[r²SCAN+SOC] MgAu7Al2 (I4/mmm, #139): calculated bandgap energy = 0.0 eV
[r²SCAN+D3(BJ)] MgYCuP2 (11-20) surface (P3m1, #156), 16.0 Å film: calculated bandgap energy = 0.7 eV
[HSE12] ordered W0.5Mo0.5SSe (Pmc2_1, #26): calculated bandgap energy = 1.6 eV; vs experiment: W0.5Mo0.5SSe (alloy, P63/mmc): optical gap 1.74 eV (nanostructure, UV-Vis absorbance)
[PBEsol+DMFT] CrCu8 (100) surface (I4/mmm, #139), 7.6 Å film: calculated bandgap energy = 0.0 eV
[r²SCAN] HfGe2, (100)-oriented film, about 8 Å thick, with Pb for the outermost Ge: calculated bandgap energy = 0.0 eV
[N12-SX] RbTlI2 (10-10) surface (R-3m, #166), 5.8 Å film (remark: doubtful: a label or description may not fit the structure that was computed): calculated bandgap energy = 3.5 eV
[SCAN] ScGeBiTe4 (R3m): calculated bandgap energy = 0.8 eV
[HISS] Si4CGe3 (Cm, #8): calculated bandgap energy = 0.0 eV
[HSE06] MnSb2 (111) surface (Pa-3, #205), 7.5 Å film: calculated bandgap energy = 0.0 eV
[HSE06] Ba3SrCa2 (P4/mmm, #123): calculated bandgap energy = 0.0 eV
[HISS] Np2Rh2In (100) surface (P4/mbm, #127), 3.7 Å film: calculated bandgap energy = 0.0 eV
[PBEsol] ordered Ta0.25Nb0.75Zn (I4mm, #107): calculated bandgap energy = 0.0 eV